Simulation summary

- rutile O2Ti (space group P42/mnm, tetragonal): DFT-LDA average volume per atom 10.1 Å³/atom [experimental value: volume = 10.41 Å³/atom (diffraction)]
- InP (space group P-6m2, hexagonal): SevenNet-l3i5 (machine-learned potential) average volume per atom 22.2 Å³/atom [experimental value: InP (F-43m): volume = 25.03 Å³/atom (diffraction)]
- CsF2ITl (space group Imm2, orthorhombic): DFT (PBE) average volume per atom 33.5 Å³/atom
- Ge2O8SiW (space group C2, monoclinic): DFT (PBEsol) average volume per atom 16.7 Å³/atom
- O4ScTa (space group Cmc21, orthorhombic), ε_biax = +1.6% in the (100) plane: SevenNet-l3i5 (machine-learned potential) average volume per atom 13.4 Å³/atom
- As2LaLiV (space group Pmmm, orthorhombic), ε_biax = +3.6% in the (100) plane: DFT (PBEsol) average volume per atom 20.1 Å³/atom
- Ge2NiPd2Si (space group P-4m2, tetragonal), ε_biax = -1.2% in the (001) plane: DFT (PBEsol) average volume per atom 14.3 Å³/atom
- AlAsIn7P7 (space group Pm, monoclinic), ε_biax = +1.5% in the (001) plane: DFT (PBEsol) average volume per atom 25.6 Å³/atom
- Ge2SeTe (space group Cm, monoclinic): DFT (r2SCAN) average volume per atom 26.1 Å³/atom
- Pb6S3SeTe2 (space group C2/m, monoclinic), ε_biax = +1% in the (100) plane: DFT (PBE) average volume per atom 30.6 Å³/atom
- O3PdSr2 (space group Immm, orthorhombic), ε_biax = -0.75% in the (100) plane: DFT (r2SCAN) average volume per atom 15.0 Å³/atom [experimental value: unstrained O3PdSr2 (Immm): volume = 15.05 Å³/atom (diffraction)]
- InN3Sc2 (space group I4/mmm, tetragonal), -2.25% [001] uniaxial strain: SevenNet-0 (machine-learned potential) average volume per atom 11.9 Å³/atom
- Ge4NiPtRu2 (space group Pm, monoclinic), ε_biax = -0.8% in the (001) plane: DFT (PBE) average volume per atom 15.0 Å³/atom
- Sc6AlN7 (space group C2/m): r²SCAN+rVV10 average volume per atom 10.9 Å³/atom
- Sb4SeTe5 (space group Cm, monoclinic), under 1 GPa: r²SCAN+D3(BJ) average volume per atom 30.9 Å³/atom
- Mg3ZnS2Se2 (space group I4/mmm), +0.75% uniaxial strain along [100]: MACE-MPA-0 (machine-learned potential) average volume per atom 19.1 Å³/atom
- Rb2HgCrF6 (space group Fm-3m): DFT (PBE) (remark: doubtful) average volume per atom 20.5 Å³/atom
- Cd6SeTe5 (space group P3m1): DFT (PBEsol) average volume per atom 32.8 Å³/atom
- Co7Nb3W3 (space group R3m, rhombohedral): PET-OMat-S (machine-learned potential) average volume per atom 13.3 Å³/atom
- Al2GeO7Si (space group Cm, monoclinic): DFT (r2SCAN) average volume per atom 10.4 Å³/atom
- CdS (space group P63mc, hexagonal), initial space group P63mc: DFT (PBEsol) average volume per atom 24.8 Å³/atom [experimental value: CdS (F-43m): volume = 24.81 Å³/atom (diffraction)]
- 10H-CSi (space group P3m1, trigonal), under 10 GPa: DFT (PBE) average volume per atom 10.1 Å³/atom [experimental value: CSi (P3m1) at ambient pressure: volume = 10.34 Å³/atom (diffraction)]
- C3Ge3Si4Sn2 (space group Cm, monoclinic), ε_biax = -1.2% in the (010) plane: DFT (r2SCAN) average volume per atom 16.8 Å³/atom
- Cu6InSn (space group P4/mmm, tetragonal): DFT (PBE) average volume per atom 14.5 Å³/atom
- Pb4S2SeTe (space group Pmmm, orthorhombic): SevenNet-0 (machine-learned potential) average volume per atom 30.0 Å³/atom
- CoCu5Ni4 (space group P-6m2, hexagonal), ε_biax = -0.75% in the (0001) plane: DFT (PBEsol) (remark: doubtful) average volume per atom 10.6 Å³/atom
- Al3N2P (space group P3m1, trigonal): PET-OMat-S (machine-learned potential) average volume per atom 13.4 Å³/atom
- Co3Ir2Ni (space group C2/m, monoclinic), -1.2% [001] uniaxial strain: SevenNet-0 (machine-learned potential) average volume per atom 12.1 Å³/atom
- fluorite-type Al2Pt: DFT (r2SCAN) average volume per atom 17.1 Å³/atom [experimental value: volume = 17.20 Å³/atom (diffraction)]
- MoN5V4 (space group R-3m, rhombohedral), under 8 GPa: SevenNet-0 (machine-learned potential) (remark: doubtful: it relaxed to a cell whose proportions differ from the given one's by over 8%) average volume per atom 8.8 Å³/atom
- BaCaO6Ti2 (space group Amm2, orthorhombic): revTPSS average volume per atom 12.3 Å³/atom
- HfSi4TiZr2 (space group Pm, monoclinic), ε_biax = -1% in the (001) plane: DFT (PBE) average volume per atom 16.7 Å³/atom